First-principles data

- Sr₂CoO₃F [#20]: r²SCAN volume 14 Å³ per atom
- scandium zirconium cobalt silicide Sc₃Zr₅Co₄Si₈ [#6]: PBEsol volume 16 Å³ per atom
- manganese aluminum oxide Mn₇Al₂O₁₀ [#1]: r2SCAN+U volume 13 Å³ per atom
- potassium barium cobalt oxide KBaCo₂O₄ [#82]: r2SCAN+U largest atomic moment 2.78 μB, magnetisation 0.10 T
- strontium manganese vanadium oxide Sr₂MnVO₆ [#225]: PBE+U density 5.24 g/cm³, states at Fermi level 0.12 per eV per atom
- nickel manganese selenide NiMnSe₃ [#164]: r2SCAN+rVV10 density 6.33 g/cm³, energy above competing phases 84 meV/atom, cohesive energy 3.79 eV/atom, states at Fermi level 0.45 per eV per atom
- Bi₅Se₂S₃I₅ [#8]: r2SCAN+D4 computed band gap 1.4 eV; vs experimental value: BiS0.6Se0.4I (alloy, Pnma): smallest direct gap 1.48 eV (film, doped, UV-vis-NIR diffuse reflectance)
- Ta-Mo-Re compound Ta₂MoRe [#225]: r²SCAN magnetic moment 0.0 μB per atom
- lithium nitride (Li₃N) [#191]: the RPA on formation and cohesion (on PBEsol's orbitals) formation energy by the RPA -0.43 eV per atom, cohesive energy by the RPA 2.73 eV per atom; vs experimental value: formation enthalpy -164.6 kJ/mol (298 K)
- Nb₂SeI₆ [#2]: HSE06 computed least direct gap 1.00 eV
- nickel disulfide (NiS₂) [#12]: PBE magnetic moment 0.0 μB per atom
- Hf-Rh-Sn compound HfRhSn [#216]: r²SCAN density 10.62 g/cm³, cohesive energy 5.77 eV/atom, states at Fermi level 1.19 per eV per atom